According to DFT (r2SCAN), Ta3NiO8 [Cm, no. 8] has a computed Eg of 0.0 eV.

At the vdW-DF level, YAg2Ga2 [I4/mmm] (at 7.5 GPa) shows a density of states N(E) averaged over approximately EF ± 0.2 eV of 0.510 states/eV per atom.

According to DFT (r2SCAN), rhombohedral BiFeO3 (shear strain of +3.6% between the [1-100] and [11-20] directions) has a largest local magnetic moment (spin contribution) of 3.878 μ_B, an energy difference ΔE with respect to the unstrained lattice of 2.572 meV/atom and a stress in shear of 1.839 GPa. When BiFeO3 (R3c) is measured, the ordered moment is 3.9 μB (for Fe, give or take 0.2, including the spin that spreads onto neighbouring oxygen, at 5 K, by inelastic neutron scattering, on a single crystal).

According to optB86b-vdW, Mo2IrAg2Pt3 [Pmm2, no. 25] has a density of states N(E) averaged over approximately EF ± 0.2 eV of 0.960 states/eV per atom.

According to MACE-MPA-0 (machine-learned potential), Ti7Bi [I4/mmm, no. 139] ((110) biaxial strain, ε = +1.5%) has an average volume per atom of 18 Å³/atom.

At the DD-RSH-CAM level, wurtzite-derived ZnSiN2 (shear strain of +5.4% between the [100] and [010] directions) shows a computed minimum vertical band gap of 5.711 eV and a median energy of optical transitions of 11.34 eV.

According to DFT (r2SCAN), Ag2Li2TiS4 [I-42m, no. 121] (-1% uniaxial deformation along [001]) has a computed Eg of 2.1 eV.

At the TM level, VWFe [P4/nmm] (remark: doubtful) shows an average volume per atom of 13 Å³/atom.

According to DFT (r2SCAN), Tl2CrF6 [P-3m1] has a total magnetic moment per atom of 0.2 μB per atom.

At the PET-OMAD-S (machine-learned potential) level, Sr4Pd8Bi3Sb [Fmm2, no. 42] ((010) biaxial strain, ε = +1.5%) shows an average volume per atom of 24 Å³/atom.

According to rev-vdW-DF2, LiSbS [P21/m, no. 11] (remark: without LO-TO splitting) has a maximum zone-center phonon frequency (no LO-TO splitting) of 394 cm^-1.

At the DFT (PBEsol) level, BaSrLi2S2F2 [P4mm, no. 99] shows a calculated density of 3.882 g cm⁻³, an average nearest-neighbor distance of 2.466 Å, an a-axis length of 4.045 Å, a c-axis lattice parameter of 8.912 Å and a ⟨d⟩ from the Li site to its 4 NNs of 2.450 Å.